Computed values

rhombohedral LaAlO3 in R-3c | HSE06 | calculated energy gap 5.32 eV [observed: band gap = 5.6 eV (perovskite)]
Ca2VO3 in P-3m1 | r2SCAN+U | total magnetic moment per atom 0.00 μB/atom
ordered MgTe$_{0.25}$Se$_{0.75}$ in R-3m, #166 | r2SCAN+rVV10 | bulk modulus B$_0$ 63 GPa
Pr$_{17}$Dy$_6$LuO$_{36}$ in P1, #1 | r2SCAN | cell volume per atom 16.9 Å³/atom
Cs6SI4 in R-3c | r2SCAN+rVV10 | calculated energy gap 2.41 eV
Fe$_7$Ni$_3$ in C2/m, #12 | r2SCAN | formation energy from the elements -0.04 eV/atom
rhombohedral iron trifluoride | HSE06 (remark: relaxed again to a volume 9% larger than its try's) | B (HSE06) 21 GPa | HSE06 shear modulus G 35 GPa | elastic modulus E at the HSE06 level 67 GPa [observed: bulk modulus = 14 GPa (time-of-flight neutron powder diffraction to 8.28 GPa)]
Hf3Se2 in P-3m1 | r2SCAN | formation energy from the elements -0.65 eV/atom
sodium monosilicide in C2/c, #15 | a fit to the RPA's screening (on r2SCAN's bands) | screening wave vector 1.06 Å⁻¹
Sc$_4$As$_3$Se in Cmmm, #65, neutral selenium-site vacancy | r2SCAN | M$_{tot}$(with vacancy) − M$_{tot}$(pristine) 0.00 Bohr magnetons
LaPt$_2$Si$_2$ in I4/mmm, #139 | r2SCAN | total magnetic moment per atom 0.00 μB/atom
Hf2AsTe2 in R-3m | r2SCAN+rVV10 | mean surface energy of the equilibrium morphology 0.39 J m⁻² | area fraction of the dominant facet family in the Wulff shape 66 % | equilibrium morphology flatness 4.11 | elongation of the Wulff polyhedron 1 | sphericity of the equilibrium crystal shape 0.66 | formation energy of a 5 nm nanoparticle -0.951 eV/atom
K$_8$Pb$_3$MgCl$_{16}$ in C2/m, #12 | r2SCAN+rVV10 | total magnetic moment per atom 0.00 μB/atom
ZrGe2 in Cmcm, (131) surface | PBEsol | specific surface energy 1.39 J m⁻²
Mn$_3$FeCo$_4$ in P4/mmm, #123 | r2SCAN+rVV10 | maximum local moment m$_{max}$ 3.11 Bohr magnetons | μ$_{0M}$ 2.19 T | Fermi-level spin polarization magnitude 82 % | ferromagnetic stabilization energy relative to the lowest competing magnetic order 91 meV per magnetic atom
CuGaSeS in I212121, P on S's site | the study of a defect (r2SCAN, against HSE06's band edges) | E$_f$(defect) at E$_F$ = (E$_V$ + E$_C$)/2 for the most favorable chemical potentials 0.42 eV
ScInSe$_3$ in Cmc2$_1$, #36 | HSE06+D3 | total magnetic moment per atom 0.00 μB/atom
Hg$_2$SnSe$_4$ in I-4, #82, (001) face | r2SCAN+rVV10 (remark: on (001), next to Hg and Se) | E$_a$(H$_2$(g) dissociative adsorption, this run's XC functional) 0.89 eV | activation barrier E$_a$ for H$_2$(ads) dissociation with the exchange-correlation functional employed 0.96 eV | energy of the H$_2$ splitting transition state in the functional used for this attempt 0.89 eV | dissociative chemisorption energy of H$_2$ with neighbouring fragments, using the run's exchange-correlation functional 0.21 eV
NdLuO3 in Pnma | HSE06 (on a learned potential's structures, which DFT didn't relax again where its forces were small, with any size correction from that potential's own relaxations, and in HSE06's lattice) (remark: here with no correction for the supercell's size) | O vacancy migration barrier along the lowest-energy path (HSE06) 0.47 eV
Ta6Nb3Mo in P21/m | RPBE | DFT-RPBE adsorption energy E$_{ads}$ of H -0.891 eV
PbBi$_2$S$_4$ in R-3m, #166 | HSE06+D3 | calculated lowest direct bandgap 1.17 eV | calculated E$_g$^SOC 0.52 eV | density 7.18 g/cm^3 | E$_{hull}$ (compound itself excluded from the hull) 41 meV atom⁻¹ [observed: PbBi2S4 (galenabismuthite, Pnma): density = 7.04 g/cm³ (298 K)]
trirutile magnesium ditantalate, neutral oxygen-site vacancy, O-rich | r2SCAN | defect formation enthalpy ΔH$_f$ 6.93 eV
SnHgCu2Te3Se in Cm, #8, neutral Cu vacancy | r2SCAN+rVV10 | M$_{tot}$(with vacancy) − M$_{tot}$(pristine) 0.00 Bohr magnetons
Mg2Ga2Se4S in P-3m1 | HSE06+D3 | calculated lowest direct bandgap 1.77 eV | calculated E$_g$^SOC 1.63 eV | density 4.57 g/cm^3 | E$_{hull}$ (compound itself excluded from the hull) 22 meV atom⁻¹
NaGaP in C2/m, #12 | r2SCAN | density 3.21 g/cm^3 | E$_{hull}$ (compound itself excluded from the hull) -11 meV atom⁻¹ | cohesive energy E$_c$ 2.94 eV/atom
Cu$_{16}$Cd$_8$Si$_8$TeSe$_{24}$S$_7$ in Cm, #8 | r2SCANh | cell volume per atom 21.8 Å³/atom
La$_{24}$Al$_7$MoO$_{48}$ in Cm, #8 | PBEsol (remark: the magnetic order is undecided) | maximum local moment m$_{max}$ 0.96 Bohr magnetons | μ$_{0M}$ 0.03 T | ferromagnetic stabilization energy relative to the lowest competing magnetic order 0.0 meV per magnetic atom
Fe$_4$Pt in I4/m, #87 | r2SCAN | total magnetic moment per atom 2.38 μB/atom
CeCu4Al in Cmmm, (110) surface | PBEsol | specific surface energy 1.50 J m⁻²
ScRuSn in P-62m, #189 | r2SCAN | total magnetic moment per atom 0.00 μB/atom
CdGaSnSb$_3$ in Imm2, #44 | r2SCAN+rVV10 | bulk modulus B$_0$ 47 GPa
Rb3SbS3 in P213 | r2SCAN | shear modulus G 8 GPa | tensile modulus 20 GPa